crystal, space group, system, theory, remark, result, observed
VMo₃Cu₄Al₄, "I4mm, #107", at 16 GPa, r2SCAN, -, cell parameter a 4.309 angstrom; c 16.51 angstrom; density 7.592 g/cc; average distance from each atom to its closest neighbor 2.486 angstrom; d_min(V–first shell) 2.488 angstrom; longest V–neighbour distance in the first coordination sphere 3.047 angstrom, -
Al₂Ga₃N₄P, "Imm2, #44", -, r2SCAN+SOC, -, electron effective mass 0.23 m₀, -
TiTaAl, "P6₃/mmc, #194", -, PBEsol, -, ΔEf -0.31 eV/atom, -
Sr₅CaGeO₈, "Immm, #71", -, PBEsol, doubtful, orientationally averaged effective hole mass (harmonic average) 1.203 m₀, -
ordered Hf₀.₅Zr₀.₅Se₁.₅Te₀.₅, "P3m1, #156", -1% biaxial strain in the (0001) plane, optPBE-vdW, -, mean atomic volume 27.4 Å^3/atom, -
NaRhO₂, "R3m, #160", -, PBEsol, -, mean atomic volume 11.0 Å^3/atom, NaRhO2 (R-3m): volume = 10.75 Å³/atom (diffraction)
Nb₂Ni, "I4/mcm, #140", "+2.4% biaxial strain in the (100) plane, other dimensions held", vdW-DF3-opt2, -, electronic density of states near the Fermi level (within about 0.2 eV) 1.263 states/eV per atom, -
Mg₂GeO₄, "Imma, #74", -1% uniaxial strain along [001], PBEsol, -, mean atomic volume 10.3 Å^3/atom, unstrained Mg2GeO4 (Fd-3m): volume = 10.01 Å³/atom (diffraction)
RbBa2TaO5, Immm, -, PET-OMat-S (machine-learned potential), -, G_Hill 34.81 GPa; E_VRH 91.21 GPa; νH 0.310; polycrystalline longitudinal elastic wave velocity vl 4.512 km/s; polycrystalline shear wave velocity 2.367 km/s; θD from elastic constants 298.3 K, -
Al₃RhGa₂, "Immm, #71", -, r2SCAN, -, electronic density of states near the Fermi level (within about 0.2 eV) 0.226 states/eV per atom, -
Pd2Ge, I4/mmm, -, r2SCAN, -, "electronic density of states near the Fermi level (within about 0.2 eV) 0.308 states/eV per atom; average Fermi velocity 9.008 10⁵ m/s; directionally averaged bare plasma frequency 6.755 eV; unscreened plasma energy in the basal plane 5.663 eV; c-axis Drude plasma frequency 8.528 eV; product of resistivity and electron mean free path, averaged over directions 11.24 10⁻¹⁶ Ω m²", -
BaZnIn₃, "I-4m2, #119", -, PBEsol, -, incompressibility 44 GPa, -